## 413 MAX phase AlTi4N3
HSE06+D3 results
volume per atom: 10.7 A^3/atom
lab value: volume 11.33 Å³/atom (diffraction)

## Pb5S2I6 [C2/m]
BLYP results
remark: it relaxed far from the starting structure
ΔHf: -0.67 eV per atom

## sulvanite copper niobium sulfide
AM05 results
cell parameter a: 5.448 Å
lab value: a = 5.5 Å (294 K, diffraction)

## rhenium(VII) oxide [P212121]
rev-vdW-DF2 results
cell parameter a: 5.472 Å
cell parameter along the b axis: 12.553 Å
cell length c: 15.316 Å
lab value: a = 5.448, b = 12.508, c = 15.196 Å (diffraction, on the paper's own axes)

## CdI2-type titanium dichloride
PET-OMATPES (a learned potential that was trained on r2SCAN), at its own relaxed structure and not DFT's results
ΔHf: -1.74 eV per atom
lab value: formation enthalpy -515 kJ/mol (CdI2 type)

## In1 K1 S2 [C2/c]
PBEsol results
cell parameter a: 10.989 Å
cell parameter along the b axis: 10.980 Å
cell length c: 15.033 Å
angle between the a and c axes: 101.46 °

## barium nickel tungstate [Fm-3m]
revPBE+D3 results
remark: in its own antiferromagnetic order
net magnetic moment μ: 0.00 Bohr magnetons per atom

## Ni2In-type MnPtGa
HSE06 results
volume per atom: 15.5 A^3/atom
lab value: volume 15.08 Å³/atom (diffraction)

## cementite (iron carbide) [Pnma]
r2SCAN0 results
net magnetic moment μ: 2.37 Bohr magnetons per atom
lab value: saturation moment per atom 1.2 μB (cementite, 291 K, average per Fe atom at 18 C)

## B2 thallium bromide
RPBE results
remark: negative for an imaginary frequency, so the structure is unstable in this method; without LO-TO splitting
highest-frequency Γ mode without LO–TO splitting: -30 cm^-1
lab value: zone-centre TO phonon 43 cm⁻¹ (infrared reflectivity oscillator fit)

## garnet-type Co3Al2Si3O12
r2SCAN+D4 results
isotropic modulus of rigidity: 97.0 GPa
E (polycrystalline average): 249 GPa
Poisson's ratio of a randomly oriented polycrystal: 0.284
C11: 326 GPa
C12: 125 GPa
C13: 125 GPa

## Li4GeS4 [Pnma]
BEEF-vdW results
cell parameter a: 14.082 Å
cell parameter along the b axis: 7.780 Å
cell length c: 6.237 Å
lab value: a = 14.034, b = 7.755, c = 6.15 Å (diffraction, on the paper's own axes)